First-principles data

Task: estimate the HSE06 result for Ba3Zr2O7 [I4/mmm].
Answer: calculated energy band gap 4.69 eV

Measurements on Ca2Mn3O8 (C2/m) find an ordered moment of 2 μB (for Mn, 4 K, neutron powder diffraction).
Task: estimate the r²SCAN+rVV10 result for Ca2Mn3O8 [C2/m].
Answer: maximum magnetic moment on an individual atom 2.50 μB, saturation magnetization 0.00 T and energy gain of the FM state over the most stable alternative spin configuration -11 meV per magnetic atom

Task: estimate the a study of an altermagnet's splitting in HSE06 (with r²SCAN+U's k-mesh correction) result for rutile-type NiF2 (remark: from a coarse k-mesh).
Answer: mean altermagnetic spin-splitting energy calculated with the HSE06 hybrid functional 0.042 eV

Task: estimate the r²SCAN+rVV10 result for Rb2NaTlF6 [Fm-3m].
Answer: volume 16.6 Å³ per atom

Measurements on PbSc2S4 (orthorhombic) find a density of 4.711 g/cm³ (X-ray density).
Task: estimate the r²SCAN result for PbSc2S4 [Pnma].
Answer: ρ_calc 4.65 g cm⁻³, formation energy with respect to competing phases -5 meV per atom and cohesive energy (E_coh) 5.01 eV atom⁻¹

Q: What does r²SCAN+rVV10 give for AlSbO3 [R-3]?
A: The ρ_calc is 4.71 g cm⁻³, the formation energy with respect to competing phases is 1 meV per atom and the cohesive energy (E_coh) is 5.43 eV atom⁻¹.

When RbNbO3 (P-1) is measured, the volume is 17.27 Å³/atom (diffraction).
Task: estimate the r²SCANh result for RbNbO3 [R3m].
Answer: volume 13.6 Å³ per atom

Q: What does GGA-PBE give for AgMnF6 [P-1]?
A: The ρ_calc is 4.09 g cm⁻³, the formation energy with respect to competing phases is -46 meV per atom and the cohesive energy (E_coh) is 3.56 eV atom⁻¹.

Q: What does r²SCAN give for CsU2O6Cl [Cmmm]?
A: The formation energy per atom is -2.99 eV atom⁻¹.

When CaMn2O4 (marokite, Pbcm) is measured, the density is 4.63 g/cm³ (calculated from X-ray cell).
Q: What does r²SCAN+U+rVV10 give for CaMn2O4 [Ama2]?
A: The ρ_calc is 4.75 g cm⁻³.

Q: What does r²SCAN give for HfFe8Al4 [I4/mmm]?
A: The net magnetic moment μ is 1.44 μ_B/atom.

Task: estimate the r²SCAN result for YFe2B2 [I4/mmm] (remark: the magnetic order is undecided).
Answer: maximum magnetic moment on an individual atom 1.71 μB, saturation magnetization 0.58 T, absolute DOS spin polarization at EF 4 % and energy gain of the FM state over the most stable alternative spin configuration 0.0 meV per magnetic atom

Q: What does HSE06 give for KSnBr3 [R3c]?
A: The calculated energy band gap is 2.70 eV.

Task: estimate the r²SCAN result for Zr2TiTe3 [P6_3/mmc].
Answer: volume 23.9 Å³ per atom

Q: What does r²SCAN give for Pd2SbSe3 [P2_1]?
A: The ρ_calc is 7.51 g cm⁻³, the formation energy with respect to competing phases is 39 meV per atom, the cohesive energy (E_coh) is 3.40 eV atom⁻¹ and the density of states at the Fermi level is 0.51 per eV per atom.

Task: estimate the r²SCAN result for Sr2La6O11 [C2/m].
Answer: volume 17.6 Å³ per atom

Task: estimate the r²SCAN result for Cs2BiCuI6 [R3m].
Answer: formation energy per atom -0.98 eV atom⁻¹

Task: estimate the HSE06 result for BaSrNCl [R-3m].
Answer: calculated smallest valence-to-conduction band separation at the same k-point 2.36 eV

Task: estimate the G0W0@r²SCAN result for Li2SeO4·H2O [P2_1].
Answer: calculated smallest vertical QP gap minus fundamental QP gap (G₀W₀ without e–h interaction) 0.06 eV

Task: estimate the r²SCAN+rVV10 result for LiDyTe2 [P2/m].
Answer: volume 30.6 Å³ per atom

Q: What does r²SCAN+rVV10 give for Ca2La2Cu4O9 [C2/m]?
A: The shear elastic modulus is 64 GPa and the modulus of elasticity in tension is 165 GPa.

Q: What does r²SCAN give for EuCr2Si2 [I4/mmm]?
A: The ρ_calc is 5.73 g cm⁻³, the formation energy with respect to competing phases is -4 meV per atom, the cohesive energy (E_coh) is 4.09 eV atom⁻¹ and the density of states at the Fermi level is 0.80 per eV per atom.

Q: What does HISS give for LaAgNb2O7 [I-4m2]?
A: The band gap calculated with HISS is 3.28 eV and the calculated Eg^dir − Eg (HISS) is 0.00 eV.

Q: What does GGA-PBEsol give for Li9Sm3Zn4 [P4/mmm] (remark: 4f moments left out)?
A: The net magnetic moment μ is 0.00 μ_B/atom.

Task: estimate the the filling of voids (a learned potential's choice of filling) result for PbVF6 [Fm-3m] (element: K).
Answer: number of K atoms inserted per formula unit 1

Task: estimate the r²SCAN+U result for Ra2BiCoO6 [C2/m].
Answer: formation energy per atom -1.91 eV atom⁻¹

Experimentally, VPd2 (Immm) has a volume of 14.18 Å³/atom (diffraction).
Q: What does r²SCAN give for VPd2 [Immm] (no spin)?
A: The volume is 14.1 Å³ per atom.

Q: What does r²SCAN give for Ac2InSe4I [Pbam]?
A: The formation energy per atom is -1.69 eV atom⁻¹.

Q: What does DD-r²SCANH with spin-orbit coupling give for AuBrF [Ibam]?
A: The calculated energy band gap is 2.45 eV.

Q: What does GGA-PBEsol give for TlMoCl4 [C2/m]?
A: The energy width W of the d bands nearest the Fermi level is 1.43 eV, the largest hopping integral in the frontier d bands is 0.497 eV and the energy spread of the frontier d-orbital levels is 0.12 eV.

Task: estimate the r²SCAN+rVV10 result for Eu2MgH2O2 [I4/mmm].
Answer: formation energy per atom -1.98 eV atom⁻¹

Q: What does r²SCAN give for CeMgNi4 [F-43m]?
A: The ρ_calc is 7.86 g cm⁻³, the formation energy with respect to competing phases is -53 meV per atom, the cohesive energy (E_coh) is 4.38 eV atom⁻¹ and the density of states at the Fermi level is 0.28 per eV per atom.